Simulation summary

Q: What does PBE give for ordered ZnS$_{0.8}$Se$_{0.2}$ (R3m, #160)?
A: The V/N is 20.8 Å3/atom.

Task: estimate the PBE+U result for NiCo2PO7 (Cm).
Answer: V/N 11.3 Å3/atom

Task: estimate the PBEsol result for hexagonal lanthanum oxide (P-3m1, #164) (+2.25% equibiaxial strain in (0001), other strain components zero).
Answer: average nearest-neighbour interatomic distance 2.463 Å, minimum first-shell distance around La 2.392 Å and d$_{max}$ from La to its first coordination shell 2.747 Å

Task: estimate the PBE result for Ga$_{3}$B$_{2}$P$_{3}$Sb$_{2}$ (R3m, #160) (at a pressure of 2 GPa).
Answer: volumetric change -2.599 %

Task: estimate the r2SCAN result for ordered GeZr$_{0.5}$Ti$_{0.5}$O$_{3}$ (I4mm, #107).
Answer: computed E$_{g}$^dir 2.976 eV

Q: What does LDA give for SnSO4 (Pnma) (at 9 GPa)?
A: The V/N is 11.4 Å3/atom.
Experimentally, SnSO4 (Pnma) at ambient pressure has a volume of 13.87 Å³/atom (diffraction).

Q: What does HSE06 give for ordered AlP$_{0.25}$As$_{0.75}$ (Amm2, #38) (+2.25% equibiaxial strain in (001), other strain components zero)?
A: The computed band gap is 2.07 eV.

Task: estimate the PET-OMAD-S (machine-learned potential) result for rock-salt SnSe (Fm-3m).
Answer: bulk modulus K 57 GPa
In experiments on SnSe (alpha-SnSe, GeS type, orthorhombic Pnma), the bulk modulus is 31.1 GPa (synchrotron powder XRD in DAC).

Task: estimate the r²SCAN+rVV10 result for VMoCl$_{4}$ (P2/m, #10) (remark: doubtful: it includes the strain energy of another functional's geometry).
Answer: formation energy per atom -1.14 eV atom⁻¹

Task: estimate the GW (G₀W₀@PBEsol) result for monoclinic indium monoselenide (C2/m, #12).
Answer: computed band gap 0.95 eV
Measurements on InSe (layered bulk crystal, polytype not specified, R3m) find a band gap of 1.35 eV (optical transmission).

Q: What does r2SCAN give for TiTa$_{2}$NbCo$_{8}$ (P3m1, #156) (remark: doubtful)?
A: The computed band gap is 0.00 eV.

Q: What does PBE give for ZrGe$_{3}$O$_{8}$ (C222, #21)?
A: The V/N is 12.0 Å3/atom.